Simulation summary

| Crystal | Symmetry | System | Functional | Computed bandgap [eV] | measured |
|---|---|---|---|---|---|
| AgInF4 | R-3m | - | GW (G0W0@HSE06) | 5.0 | - |
| PON (phosphoryl nitride) | C2 | - | DD-r2SCANH | 6.2 | - |
| Ca9Nb7O24 | P-1 | - | r²SCAN | 0.0 | - |
| CaCO3 (calcium carbonate) | C2221 | - | DD-r2SCANH | 9.7 | - |
| Ni4O3(OH)2 | P-3m1 | - | r2SCAN+U+rVV10 | 3.6 | - |
| RuSb | Pnma | - | r²SCAN | 0.0 | band gap = 0 eV (a metal, no gap) |
| Y4Rh7Ge6 | I4/mmm | - | r²SCAN | 0.0 | - |
| Y4FeAs4O | Pmmn | - | r2SCAN+rVV10 | 0.0 | - |
| Ca2MgO3 | Pmn21 | - | r²SCAN | 4.0 | - |
| ordered Rb0.5Li0.5O | C2/m | - | HSE06 | 4.5 | - |
| Rh2FeGa | Cmcm | - | r²SCAN | 0.0 | - |
| YVO4 (yttrium vanadate) | P4/nbm | - | HSE06 | 3.8 | YVO4 (zircon, I41/amd): band gap = 3.8 eV (single crystal, optical absorption and reflectance) |
| Sc2ZrTaN5 | Cmc21 | - | r²SCAN | 0.2 | - |
| Ba2Mn2O5 | C2 | - | HSE06 | 2.6 | - |
| ScIn3O6 | R3 | - | r²SCAN | 2.8 | - |
| majindeite (Mg2Mo3O8) | - | - | r2SCANh | 2.8 | - |
| Sr2LaGaS5 | Pnma | - | r²SCAN | 2.0 | - |
| GaSiO2(BO3) | P1 | - | r²SCAN | 2.9 | - |
| K2BaTiS5 | P21 | - | rev-vdW-DF2 | 0.7 | - |
| MgSi3 | P21/m | spin-unpolarized | r²SCAN | 0.0 | - |
| Tl2Mg3PdO8 | R-3m | - | HSE06 | 2.7 | - |
| LaMnFeCrN4 | Cc | - | r²SCAN | 0.0 | - |
| AlNb3O6 | R-3 | - | r²SCAN | 0.0 | - |
| YScZrO5 | P-1 | - | r²SCAN | 4.3 | - |
| SrY2ZnO5 | Pna21 | - | r²SCAN | 3.7 | - |
| IrWO5 | P21 | - | r2SCAN+rVV10 | 0.0 | - |
| GeAs2S | P-3m1 | - | HSE06 | 0.0 | - |
| Zn3MoO6 | R3 | - | r²SCAN | 2.1 | - |
| Ge2RuO6 | P-31m | - | HSE06 | 1.5 | - |
| chalcopyrite LiInS2 | I-42d | - | HSE06 | 3.3 | LiInS2 (Pna21): band gap = 3.6 eV |
| CsMnP | P4/nmm | - | HSE06 | 1.6 | - |
| GdRuO3 perovskite | - | - | HSE06 | 1.7 | - |